| formula | space group | method | remark | result | measured |
|---|---|---|---|---|---|
| KAgS | Cmcm | GGA-PBE | - | net magnetization 0.0 Bohr magnetons per atom | - |
| tetragonal SnO | - | r²SCAN+U | - | atomic volume 18 Å³ per atom | volume = 18.13 Å³/atom (296 K, diffraction) |
| HfMnSb | Pnma | r²SCAN | - | net magnetization 0.0 Bohr magnetons per atom | - |
| LaOBr | P4/nmm | r²SCAN | - | formation energy per atom -3.3 eV atom⁻¹ | - |
| CoFe2SiN4 | Pmn2_1 | r²SCAN | - | calculated minimum direct band gap 0.99 eV | - |
| EuSO4 | P2_1/m | r²SCAN+U, with Eu²⁺ and U = 5 eV | - | energy gap Eg including the 4f states at the r2SCAN+U level 4.30 eV | - |
| GdAuSi | P-6m2 | r²SCAN | - | atomic volume 21 Å³ per atom | - |
| HfFeRh2 | Fm-3m | r²SCAN | the magnetic order is undecided | highest magnetic moment on any atom 3.39 μ_B; net magnetization 0.76 T; abs(P(EF)) 71 %; energy gain of the FM state over the most stable alternative spin configuration 1.8 meV per magnetic atom | - |